With WC, we obtain for PdNiIn in P4/nmm a D(E) averaged from about 0.2 eV below to about 0.2 eV above EF of 0.565 states/eV per atom. With DFT (PBE), we obtain for CuZnSn2O6 in R3 a heat of formation of -1.28 eV/atom. Calculations on anatase-type ZrO2 with hybrid DFT (HSE06) yield a calculated Eg (direct) of 5.750 eV. In the lab, ZrO2 (monoclinic, P21/c) shows a smallest direct gap of 5.3 eV (electron energy loss spectroscopy). Calculations on trigonal Pd2In3 in P-3m1 with DFT (LDA) (remark: doubtful: it includes the strain energy of another functional's geometry) yield a heat of formation of -0.44 eV/atom. In experiments on it, the formation enthalpy is -285 kJ/mol (300 K, high-temperature direct drop calorimetry). Calculations on Nb2WCN2 in P3m1 (-0.8% uniaxial strain along [0001]) with DFT (PBE) yield an avg. transverse strain εT of 0.145 %. Calculations on tetragonal ZrGeO4 in I-4m2 (+3% biaxial strain in the (110) plane) with DFT (PBEsol) yield an atomic volume of 12.7 Å³/atom. As measured, unstrained ZrGeO4 (I41/a) has a volume of 10.41 Å³/atom (diffraction). Calculations on tetragonal Li4CaSe2I2 in P4/mmm with MACE-MPA-0 (machine-learned potential) yield an elastic stiffness c44 of 10.52 GPa, a polycrystalline Poisson's ratio ν (Hill average) of 0.291, a polycrystalline P-wave velocity of 3.230 km/s, a transverse sound velocity vt of the polycrystalline aggregate of 1.753 km/s and a θD from the mean sound velocity of 192.9 K. Calculations on trigonal Sn5SiGe6 in P31m (+1% biaxial strain in the (0001) plane) with PW91 yield an atomic volume of 29.0 Å³/atom. With LAK, we obtain for PbSrHfZrO6 in F-43m (remark: doubtful: it includes the strain energy of another functional's geometry) a heat of formation of -3.25 eV/atom. Calculations on trigonal MgCdZn2O4 in P3m1 (+1% biaxial strain in the (11-20) plane) with DFT (PBEsol) yield a conduction-band effective mass of 0.15 m_e. Calculations on trigonal Pr2CN2O2 in P-3m1 (+1.5% uniaxial strain along [11-20]) with DFT (PBEsol) yield a length of lattice vector a of 3.854 angstrom, a unit cell dimension c of 8.186 angstrom, a D_calc of 5.525 g/cm³, a mean nearest-neighbor separation of 1.848 angstrom, a shortest Pr–neighbor distance in the first coordination shell of 2.307 angstrom and a maximum distance from Pr to its first-shell neighbors of 2.326 angstrom. Measurements on unstrained Pr2CN2O2 (P-3m1) find a = 3.914, c = 8.332 Å (powder X-ray diffraction). Calculations on orthorhombic Ga5P3As2 in Imm2 with PBE0+D4 yield a calculated Eg (direct) of 2.822 eV. Measurements on GaP0.6As0.4 (alloy, F-43m) find a smallest direct gap of 2.16 eV (polycrystal, 1e+17 carriers per cm³, 300 K, electroreflectance). Calculations on InAlAsSb in Pm (on the lattice of GaAlAsSb) with B3LYP yield a calculated bandgap energy of 1.22 eV. Calculations on trigonal Sn3SiGe4 in P3m1 (-0.5% biaxial strain in the (11-20) plane) with DFT (PBE) (remark: without LO-TO splitting) yield a highest optical phonon frequency at Γ of 348 cm^-1. Calculations on orthorhombic In2NAs in Pmn21 (+3.6% biaxial strain in the (001) plane) with PBE+D3(BJ) yield an average in-plane stress (tensile positive) of 4.363 GPa. Calculations on cubic MnLi in Pm-3m with DFT (PBE) (remark: doubtful) yield a D(E) averaged from about 0.4 eV below to about 0.4 eV above EF of 1.069 states/eV per atom. Calculations on a sheet of GeSb2Te4 with hybrid DFT (HSE06) (remark: doubtful: the step to a band edge, which was taken from another method's bands, may not hold here) yield a calculated Eg (direct) of 0.692 eV. With DFT (PBEsol), we obtain for a sheet of Hf2ZrS6 (-0.75% biaxial strain in its plane) an ionization energy of 6.27 eV. With DFT (PBEsol), we obtain for CdO in Fm-3m (remark: doubtful) a D(E) averaged from about 0.2 eV below to about 0.2 eV above EF of 0.048 states/eV per atom, an elastic stiffness c11 of 214.1 GPa and an elastic stiffness c12 of 111.7 GPa. Calculations on NbSiC2 in P3m1 (P3m1 order with 12% unlike pairs) with DFT (PBEsol) yield a D(E) averaged from about 0.4 eV below to about 0.4 eV above EF of 0.246 states/eV per atom and an energy difference ΔE with respect to the P63mc ordered configuration of -142.1 meV per atom. Calculations on Mg2ZnO3 in C2/m (C2/m order with 50% unlike pairs) with DFT (r2SCAN) yield an atomic volume of 9.4 Å³/atom. Calculations on trigonal ZrTiS4 in P-3m1 (+2.4% biaxial strain in the (0001) plane) with MACE-MPA-0+D3(BJ) (machine-learned potential) yield an atomic volume of 21.3 Å³/atom. Calculations on CaHfCo5Ni5 in Cmm2 (-2.4% uniaxial strain along [010]) with DFT (LDA) yield a length of lattice vector a of 4.748 angstrom, a b-axis lattice constant of 7.914 angstrom, a unit cell dimension c of 7.729 angstrom, a D_calc of 9.226 g/cm³, a mean nearest-neighbor separation of 2.363 angstrom and a shortest Hf–neighbor distance in the first coordination shell of 2.531 angstrom. With LDA (VWN), we obtain for cubic AlP a calculated Eg (direct) of 3.048 eV. Measurements on AlP (F-43m) find a smallest direct gap of 3.62 eV.